DFT results

When triclinic NaBH8O7 in P-1 (-1% isotropic strain within the (001) plane) is calculated with MACE-MPA-0+D3(BJ) (machine-learned potential), the V/N is 8.6 Å³ per atom. Measurements on unstrained NaBH8O7 (P-1) find a volume of 8.69 Å³/atom (diffraction).
When trigonal PbSi3C3Sn in P3m1 is calculated with DFT (r2SCAN) (remark: doubtful), the average DOS within approximately ±0.2 eV of the Fermi level is 0.178 states/eV per atom.
We ran DFT (r2SCAN) on monoclinic Ta2W3VC6 in Cm (-2% isotropic strain within the (010) plane) and found that its average DOS within approximately ±0.4 eV of the Fermi level is 0.496 states/eV per atom, its energy relative to the unstrained structure is 21.25 meV/atom and its average in-plane stress (tensile positive) is -16.31 GPa.
When monoclinic Ta3Mo2CrN6 in C2/m (-2.25% isotropic strain within the (001) plane) is calculated with DFT-PBE, the a is 14.51 Å, the b is 2.836 Å, the cell length c is 5.761 Å, the mass per unit volume is 12.20 g cm⁻³, the mean nearest-neighbour (NN) spacing is 2.143 Å and the shortest N–neighbor distance in the first coordination shell is 2.112 Å.